Cr2PAs (No. 187) was studied in GGA-PBE, where its mean density of states in a window of roughly ±0.2 eV centred on EF equals 0.646 states/eV per atom, its mean Fermi velocity ⟨vF⟩ equals 3.307 10⁵ m/s, its spin polarization around the Fermi energy equals 25.20 % and its maximum local spin moment equals 2.262 μB.

Within PBE+D3(BJ), K (No. 166) (remark: doubtful: it includes the strain energy of another functional's geometry) is found to have an energy relative to the body-centred cubic (bcc) structure of -1.27 meV/atom.

Pt3Ti3GeSi2 (No. 174) was studied in SevenNet-0 (machine-learned potential) (remark: without LO-TO splitting), where its highest Γ-point phonon frequency equals 366 1/cm.

Within EAM (force field), PbAg (No. 221) is found to have a bulk modulus of 67 GPa.

MgHgSe2 (P-4m2) was studied in LDA, where its heat of formation equals -0.67 eV/atom.

Within LDA, Ni2GeSi (No. 26) ((001) in-plane biaxial strain of -1.2%) is found to have a theoretical band-gap energy of 0.00 eV.

Pt2Co3Si10 (No. 139) ((100) in-plane biaxial strain of -1%) was studied in r²SCAN, where its c-axis length equals 28.41 Å, its density ρ equals 6.914 g/cc, its avg. NN distance rNN equals 2.312 Å, its d_min(Co–first shell) equals 2.272 Å, its maximum first-shell bond length around cobalt equals 2.326 Å and its out-of-plane strain normal to (100) equals 0.889 %.

GaScN2 (No. 123) was studied in GGA-PBEsol (remark: without LO-TO splitting), where its highest Γ-point phonon frequency equals 554 1/cm.

Within PBE+D3(BJ), Ta2O5 (No. 65) is found to have a V/N of 14.0 Å³/atom. In the lab, Ta2O5 (Pmmm) shows a volume of 12.73 Å³/atom (diffraction).

Ni3CoSi8 (No. 47) (+2.4% strain applied along the [001] axis) was studied in GGA-PBEsol, where its V/N equals 12.9 Å³/atom.

FeV2Li3O6 (No. 2) was studied in PBE+U, where its maximum local spin moment equals 4.260 μB.

Within GGA-PBEsol, ZrTi2Cd2Sn2 (Fmmm) (remark: doubtful: it includes the strain energy of another functional's geometry) is found to have a heat of formation of -0.23 eV/atom.